Computed values

## Ta2O5 [Cmmm], (100) surface, 9.7 Å film
DFT-PBE results
calculated energy band gap: 2.29 eV
experiment: bulk Ta2O5 (phase not stated): band gap 3.9 eV

## monoclinic ordered In0.6Al0.4P0.8Sb0.2 [#8]
HSE06@PBE results
calculated energy band gap: 1.06 eV

## trigonal lanthanum yttrium oxide (11-20) [#156], film 5.7 angstroms in thickness
HSE06@PBE results
calculated energy band gap: 3.87 eV

## orthorhombic O4Sn3Zn [#25], 2D form, 1 layer thick
HSE06@PBE results
calculated energy band gap: 3.44 eV

## orthorhombic AlAs3Ga2 (100) [#44], film 10.2 angstroms in thickness
PBE0@PBE results
calculated energy band gap: 2.21 eV

## double perovskite Ba2LiO6Re [#225]
HSE06@PBE results
calculated energy band gap: 3.53 eV

## orthorhombic platinum monogermanide (100), film 8.7 angstroms in thickness
rSCAN results
calculated energy band gap: 0.00 eV
experiment: bulk PtGe (Pnma): band gap 0 eV (a metal, no gap)

## trigonal AlHSnSr (11-20) [#156], film 4.5 angstroms in thickness
hybrid DFT (HSE06) results
calculated energy band gap: 0.75 eV

## rocksalt calcium selenide (001) [#225], film 8.8 angstroms in thickness
DFT-PBE results
calculated energy band gap: 2.28 eV
experiment: bulk CaSe (NaCl type, Fm-3m): band gap 3.85 eV (single crystal, 2 K, indirect, X conduction band to Γ valence band)

## monoclinic CoFe2Mn2 (010) [#8], film 4.8 angstroms in thickness
vdW-DF-cx results
remark: doubtful
calculated energy band gap: 0.00 eV

## rhombohedral GaInMgO4 (11-20) [#160], film 5.0 angstroms in thickness
PBE0 results
calculated energy band gap: 3.86 eV

## MgZnCl4 [P2/m]
hybrid DFT (HSE06) results
calculated energy band gap: 5.90 eV

## orthorhombic ordered InAs0.5Sb0.5 (100) [#31], film 6.8 angstroms in thickness
PBE+D3(BJ) results
calculated energy band gap: 0.43 eV
experiment: InAs0.5Sb0.5 (alloy, zinc blende, F-43m): band gap 0.11 eV (film, 5 K, magneto-infrared transmission)

## tetragonal CoGaNZn2 [#123]
DFT-PBE results
calculated energy band gap: 0.00 eV

## monoclinic ordered Sn0.5Si0.25Ge0.25O2 [#6]
hybrid DFT (HSE06) results
calculated energy band gap: 3.33 eV

## orthorhombic Ba2S3Zn [#62]
DFT (LDA) results
calculated energy band gap: 1.95 eV
experiment: band gap 3.18 eV (powder, optical absorption spectrum)